Simulation summary

## B1 RbI, pressurized to 1 GPa
PBE results
cell volume per atom: 48 Å³ per atom
measured: RbI (Fm-3m) at ambient pressure: volume 49.47 Å³/atom (diffraction)

## Ca₃NSb (space group Pm3̄m), -2% biaxial strain parallel to (111)
PBEsol results
cell volume per atom: 22 Å³ per atom
measured: unstrained Ca3NSb (Pm-3m): volume 22.87 Å³/atom (diffraction)

## Lu2VPO8 (space group I-4m2)
LDA results
heat of formation: -3.3 eV atom⁻¹

## AlInAsSb (space group P3m1)
PET-OMAD-S (machine-learned potential) results
B0: 52 GPa

## diamond cubic Si (space group Fd-3m)
PBE0@PBE results
computed direct band gap: 3.933 eV
measured: smallest direct gap 3.4 eV (300 K)

## ordered Ta₀.₅Nb₀.₅N (space group P6̄m2)
vdW-DF-C09 results
heat of formation: -1.6 eV atom⁻¹

## MgGeO₂ (space group R3̄m)
PBEsol results
minimum optical phonon frequency ω_min at the Γ point (imaginary modes negative): -96.30 cm-1
mean high-frequency relative permittivity: 6.556
long-wavelength index of refraction (isotropic average): 2.561

## ordered In₀.₅Ga₀.₅N (space group R3̄m)
optB86b-vdW results
computed band gap: 0.4 eV
measured: In0.5Ga0.5N (alloy, wurtzite, P63mc): band gap 1.75 eV (film, 295 K, optical absorption)